{"formula": "LaPb2NaS4", "sg": "I4/mmm, no. 139", "xc": "r2SCAN+rVV10", "La-site Vzz [×10²¹ V/m²]": -3.50, "EFG asymmetry (La)": 0.00, "magnitude of the La quadrupole coupling constant [MHz]": 17.4, "highest zero-field quadrupole resonance frequency of the La nuclei [MHz]": 3.73}
{"formula": "Rb2NaIrO6", "sg": "Fm-3m", "xc": "r2SCAN meta-GGA", "computed minimum vertical band gap in the presence of SOC [eV]": 0.54}
{"formula": "MnSb2S4", "sg": "Pnma", "xc": "r2SCAN meta-GGA", "average QTAIM atomic volume of Mn [Å^3]": 11.6, "average QTAIM atomic volume of Sb [Å^3]": 22.7, "average QTAIM atomic volume of S [Å^3]": 26.2}
{"formula": "Am2O2Br", "sg": "C2/m, no. 12", "xc": "r2SCAN meta-GGA", "computed fundamental gap including spin–orbit effects [eV]": 0.00}
{"formula": "VSe4Br", "sg": "C2/c", "xc": "r2SCAN+rVV10", "shortest Se–Se bond length [Å]": 2.39, "closest V–Se contact distance [Å]": 2.53, "closest Se–Br contact distance [Å]": 2.91}
{"formula": "InLiKF5", "sg": "C2/c, no. 15", "xc": "r2SCAN shifted to the HSE06 gap", "refractive index in the long-wavelength limit": 1.39, "optical dielectric constant": 1.95, "index of refraction n for 589 nm light": 1.40, "Δn(λ → ∞)": 0.012, "birefringence at 589 nm": 0.013, "constringence": 88}
{"formula": "C5H8N12O5", "sg": "P-1", "xc": "r2SCAN+rVV10", "C 2p electron count per atom (filled states)": 2.2, "carbon 2p band centre (filled states only, valence band top at zero) [eV]": -6.05, "H 1s electron count per atom (filled states)": 0.5, "hydrogen 1s band centre (filled states only, valence band top at zero) [eV]": -7.39, "O 2p electron count per atom (filled states)": 4.2, "oxygen 2p band centre (filled states only, valence band top at zero) [eV]": -4.01}
{"formula": "SnK2Si3O9", "sg": "R3, no. 146", "xc": "r2SCAN meta-GGA", "E_hull [meV/atom]": 0.0, "crystal binding energy relative to isolated atoms [eV/atom]": 5.66, "crystal density [g/cc]": 3.19, "formation energy with SOC [eV/atom]": -2.686}
{"formula": "Ca3Cu2NiP4O16", "sg": "P21, no. 4", "xc": "r2SCAN+U", "Cu 3d electron count per atom (filled states)": 9.2, "copper 3d band centre (filled states only, valence band top at zero) [eV]": -3.38, "Ni 3d electron count per atom (filled states)": 8.2, "nickel 3d band centre (filled states only, valence band top at zero) [eV]": -2.65, "P 3p electron count per atom (filled states)": 1.0, "phosphorus 3p band centre (filled states only, valence band top at zero) [eV]": -5.15}
{"formula": "MgFeVP4O14", "sg": "P1, no. 1", "xc": "r2SCAN+U", "Fe 3d electron count per atom (filled states)": 5.6, "iron 3d band centre (filled states only, valence band top at zero) [eV]": -6.95, "V 3d electron count per atom (filled states)": 3.0, "vanadium 3d band centre (filled states only, valence band top at zero) [eV]": -2.03, "P 3p electron count per atom (filled states)": 1.1, "phosphorus 3p band centre (filled states only, valence band top at zero) [eV]": -6.69}
{"formula": "C8H7NdO9", "sg": "P-1, no. 2", "xc": "r2SCAN+rVV10", "electron effective mass along an axis tilted 6 degrees from [1−11] [m_0]": 1.8, "electron effective mass along an axis tilted 21 degrees from [10−1] [m_0]": 4.2, "effective electron mass along a direction 14° from [010] [m_0]": 7.5}
{"formula": "AgZn2GaSe4", "sg": "I-42m", "xc": "r2SCAN meta-GGA", "average electron effective mass [m_0]": 0.12}
{"formula": "ZnN3H8Br", "sg": "P21/c, no. 14", "xc": "r2SCAN+rVV10", "E_hull [meV/atom]": 0.0, "crystal binding energy relative to isolated atoms [eV/atom]": 3.31, "crystal density [g/cc]": 2.40, "experiment": "density 2.28 g/cm³ (single crystal, 100 K, X-ray density, single-crystal X-ray diffraction)"}
{"formula": "W2NbTa8", "sg": "C2/m, no. 12", "xc": "r2SCAN meta-GGA", "bulk modulus B0 [GPa]": 216}
{"formula": "ZnRh4Fe3", "sg": "R-3m, no. 166", "xc": "r2SCAN meta-GGA", "E_f [eV/atom]": -0.34}
{"formula": "AuAsF7", "sg": "Imma, no. 74", "xc": "r2SCAN shifted to the HSE06 gap", "refractive index in the long-wavelength limit": 1.57, "optical dielectric constant": 2.46, "index of refraction n for 589 nm light": 1.66, "Δn(λ → ∞)": 0.240, "birefringence at 589 nm": 0.421, "photon energy at which the direct absorption coefficient reaches 1 μm⁻¹ [eV]": 2.73}
{"formula": "Mn2VGe", "sg": "Fm-3m", "xc": "r2SCAN meta-GGA", "second-order elastic constant C11 [GPa]": 122, "second-order elastic constant C12 [GPa]": 103, "second-order elastic constant C44 [GPa]": 112}
{"formula": "Bi2Mn3Se2", "sg": "C2/m, no. 12", "xc": "r2SCAN meta-GGA", "atomic volume [Å^3/atom]": 23.5}
{"formula": "CH6BeBr3P", "sg": "Pc, no. 7", "xc": "r2SCAN+rVV10", "computed VBM–CBM gap [eV]": 5.12}
{"formula": "LiClO4", "sg": "Pnma, no. 62", "xc": "r2SCAN meta-GGA", "E_f [eV/atom]": -0.65, "experiment": "formation enthalpy -381 kJ/mol, or -0.6581 eV/atom (298.15 K, evaluated thermochemical table)"}
{"formula": "CsVO5P", "sg": "P212121, no. 19", "xc": "r2SCAN+U", "m*h,b [m_0]": 32, "effective hole mass along the crystallographic c axis [m_0]": 47}
{"formula": "RhInSbO6", "sg": "P-31c, no. 163", "xc": "r2SCAN meta-GGA", "closest Rh–O contact distance [Å]": 1.99, "closest Sb–O contact distance [Å]": 1.99, "closest In–O contact distance [Å]": 2.19}
{"formula": "Ga3PtLa3", "sg": "C2/m, no. 12", "xc": "r2SCAN meta-GGA", "La 5d electron count per atom (filled states)": 2.1, "band center ε_5d − EF of occupied La states [eV]": -1.82, "La 4f electron count per atom (filled states)": 0.1, "band center ε_4f − EF of occupied La states [eV]": -1.32, "Pt 5d electron count per atom (filled states)": 8.9, "band center ε_5d − EF of occupied Pt states [eV]": -3.43}
{"formula": "CuSeF", "sg": "P2/m, no. 10", "xc": "r2SCAN meta-GGA", "Cu 3d electron count per atom (filled states)": 9.5, "band center ε_3d − EF of occupied Cu states [eV]": -2.01, "Se 4p electron count per atom (filled states)": 4.1, "band center ε_4p − EF of occupied Se states [eV]": -3.82, "F 2p electron count per atom (filled states)": 5.7, "band center ε_2p − EF of occupied F states [eV]": -5.04}